Simulation summary

PtNi3Si4 [Pmc21], +1.5% biaxial strain in the (001) plane / DFT (PBE) / calculated band gap: 0.00 eV
MnCoNi2 [Pmmm], -0.75% uniaxial strain along [010] / DFT (PBE) / calculated band gap: 0.00 eV
YSc2In2N5 [Cmmm] / DFT (PBEsol) / calculated band gap: 0.59 eV
KF (potassium fluoride) [Fm-3m] / GW (G₀W₀@PBE) / calculated band gap: 9.85 eV [experimental value: band gap = 11.0 eV (NaCl structure, approximate value)]
Mo2GaC [P63/mmc], on the lattice of Nb2GaC / revTPSS / calculated band gap: 0.00 eV [experimental value: unstrained Mo2GaC (MAX phase, P63/mmc): band gap = 0 eV (a metal, no gap)]
Ti2MoCN2 [P3m1] / LAK / calculated band gap: 0.00 eV
InGa3TeSe3 [P3m1], +3% uniaxial strain along [11-20] / DFT (PBE) / calculated band gap: 0.00 eV
MgMn2Se4 [Fd-3m] / DFT (PBE) / calculated band gap: 0.00 eV
CaHfSb2S2 [P4mm], on the lattice of SrHfSb2S2 / DFT (PBEsol) / calculated band gap: 0.00 eV
Ga2NP [P3m1], P3m1 order with 25% unlike pairs / MS2 / calculated band gap: 0.00 eV
KCuO [I4/mmm] / PBE+D3(BJ) / calculated band gap: 1.32 eV
Na2TaNbO6 [Pmm2], at 9 GPa / DFT (r2SCAN) / calculated band gap: 2.52 eV
YSc3GaN5 [R3m] / DFT (PBEsol) / calculated band gap: 0.23 eV
SrSnO2 [R3m] / GW (G₀W₀@PBE) / calculated band gap: 2.69 eV
Ti3SiO8 [C2/m], on the lattice of Sn3SiO8 / mBJ / calculated band gap: 2.30 eV
zinc-blende BP [F-43m] / HSEsol / calculated band gap: 1.93 eV [experimental value: band gap = 2.0 eV (zinc blende)]
LiSrGaP2 [I-4m2], +2% uniaxial strain along [110], other dimensions held / DFT (PBEsol) / calculated band gap: 0.59 eV
GeSnS2Se2, isolated sheet, -1.2% uniaxial strain along a shortest lattice vector / HSEsol / calculated band gap: 0.99 eV
CaCl2-type calcium bromide, +1% uniaxial strain along [010] / GW (G₀W₀@LDA) / calculated band gap: 6.78 eV
ZrOS [P3m1] / GW (G₀W₀@PBE) / calculated band gap: 3.01 eV
ordered HgSe0.4Te0.6 [Cm] / DFT (PBEsol) / calculated band gap: 0.00 eV
TaW2MoP4 [Amm2] / DFT (r2SCAN) / calculated band gap: 0.00 eV
Ga4Al2P3As3 [Pm] / r2SCAN0 / calculated band gap: 2.74 eV
Sc2InN3 [P-3m1], +3% biaxial strain in the (0001) plane / HSEsol / calculated band gap: 2.15 eV
ZrGeO4 (zirconium germanate) [I-4m2], +3% biaxial strain in the (110) plane / DFT (PBE) / calculated band gap: 2.31 eV
TiNi2Sn [Fm-3m] / rev-vdW-DF2 / calculated band gap: 0.00 eV [experimental value: band gap = 0 eV (Heusler, a metal, no gap)]
rock-salt holmium arsenide, +3% biaxial strain in the (110) plane / DFT (PBE) (remark: not the ground state) / calculated band gap: 0.00 eV
ordered Ga0.5Al0.5As [Cm] / HSE06@PBE / calculated band gap: 1.89 eV
ordered Sn0.125Ge0.125Si0.75 [P-42m] / DFT (LDA) (remark: doubtful: the gap is so narrow that the bands may be crossed or inverted) / calculated band gap: 0.02 eV
3C-silicon carbide / HSE06@PBE / calculated band gap: 2.28 eV [experimental value: band gap = 2.3 eV]
WNiSi4 [C2/m] / DFT (LDA) / calculated band gap: 0.00 eV
W4S3Se5 [P3m1], P3m1 order with 10% unlike pairs / HSEsol / calculated band gap: 1.23 eV